Simulation summary

Q: What does HSE06+D3 give for triclinic C₁₄H₄Br₁₀ [P1̄]?
A: The calculated E_g (direct) is 3.869 eV.

Task: estimate the HSE12 result for antiperovskite Na₃SeH.
Answer: calculated E_g (direct) 4.328 eV

Q: What does DFT-HSE06 give for orthorhombic CSi₅ [C222]?
A: The calculated E_g (direct) is 0.427 eV.

Q: What does LAK give for NbRuFeIn [F-43m] (+3% biaxial strain in the (001) plane, other dimensions held)?
A: The calculated E_g (direct) is 0.497 eV.

Q: What does PBE0 give for trigonal ScInAl₂N₄ [P3m1] (-3% strain along the [0001] axis, no transverse cell relaxation)?
A: The calculated E_g (direct) is 3.803 eV.

Q: What does MS0 give for MgLu2HfO6 [R3]?
A: The calculated E_g (direct) is 5.160 eV.

Q: What does GFN1-xTB (tight binding) give for a nanosheet of TiS₂?
A: The calculated E_g (direct) is 0.498 eV.

Q: What does DFT-HSE06 give for C6Cl4S6Ru2 [C2/m] (at 2 GPa)?
A: The calculated E_g (direct) is 2.986 eV and the direction-averaged hole mass m_h (harmonic mean) is 1.043 m0.

Task: estimate the DFT-HSE06 result for orthorhombic In₂GaAlN₄ [Imm2] ((001) biaxial strain, ε = +2%).
Answer: calculated E_g (direct) 1.725 eV, total energy per atom referenced to zero strain 5.978 meV atom⁻¹ and average in-plane normal stress (+ tensile, − compressive) 3.593 GPa

Q: What does DFT-HSE06 give for monoclinic La₂Zr₂O₇ [C2/m] ((001) biaxial strain, ε = +1.5%)?
A: The calculated E_g (direct) is 5.706 eV, the total energy per atom referenced to zero strain is 3.736 meV atom⁻¹ and the average in-plane normal stress (+ tensile, − compressive) is 2.289 GPa.

Task: estimate the DFT-r2SCAN result for Föppl-structure LiO (+1.5% [11̄00] uniaxial strain).
Answer: calculated E_g (direct) 2.775 eV
Experiment gives unstrained LiO (P63/mmc) an optical gap of 3.0 eV (powder, 295 K, UV/Vis diffuse reflectance).

Q: What does DFT-HSE06 give for Cd2HgS2Te [Imm2]?
A: The calculated E_g (direct) is 0.949 eV.

Q: What does rVV10 give for orthorhombic SnH₃Br [Cmc2₁]?
A: The calculated E_g (direct) is 3.430 eV.

Task: estimate the HISS+SOC result for Sr2LiAgP2 [Pmm2].
Answer: calculated E_g (direct) 0.753 eV and direction-averaged hole mass m_h (harmonic mean) 0.414 m0

Task: estimate the DFT-r2SCAN result for hexagonal SrO [P6₃/mmc].
Answer: calculated E_g (direct) 3.002 eV
Experimentally, SrO (NaCl structure, Fm-3m) has a smallest direct gap of 5.79 eV (2 K, at X).

Task: estimate the DFT-HSE06 result for monoclinic Ba₂Bi₂O₇ [C2/m] ((010) biaxial strain, ε = -2.4%).
Answer: calculated E_g (direct) 2.854 eV

Q: What does DFT-r2SCAN give for orthorhombic Pb₂ZnS₂Se [Cmc2₁] (lattice fixed to that of Cd₂ZnS₂Se)?
A: The calculated E_g (direct) is 1.138 eV.

Task: estimate the HSE06+D3 result for Al6Te2Se3S [P3m1] (+1% biaxial strain in the (0001) plane).
Answer: calculated E_g (direct) 2.284 eV, total energy per atom referenced to zero strain 1.701 meV atom⁻¹ and average in-plane normal stress (+ tensile, − compressive) 1.075 GPa

Q: What does DFT (LDA) give for orthorhombic Hf₃ZrN₄O₂ [Amm2]?
A: The calculated E_g (direct) is 2.035 eV.

Q: What does HSE12 give for monoclinic C₁₈Br₂F₁₀N₂S₂ [P2₁/c] (at 8 GPa)?
A: The calculated E_g (direct) is 2.772 eV.

Task: estimate the WC result for rhombohedral Ba₃W₂O₉ [R3̄m].
Answer: calculated E_g (direct) 2.755 eV

Task: estimate the DFT-HSE06 result for tetragonal Sr₃TiGeO₇ [I4mm] (lattice fixed to that of Sr₃TiSnO₇).
Answer: calculated E_g (direct) 3.688 eV

Q: What does HSE06+D3(BJ) give for triclinic C₇H₇NO₃S [P1̄] (at 4 GPa)?
A: The calculated E_g (direct) is 2.813 eV.

Q: What does DFT-r2SCAN give for monoclinic Pb₃SnSe₄ [C2/m] (at 1 GPa)?
A: The calculated E_g (direct) is 0.281 eV.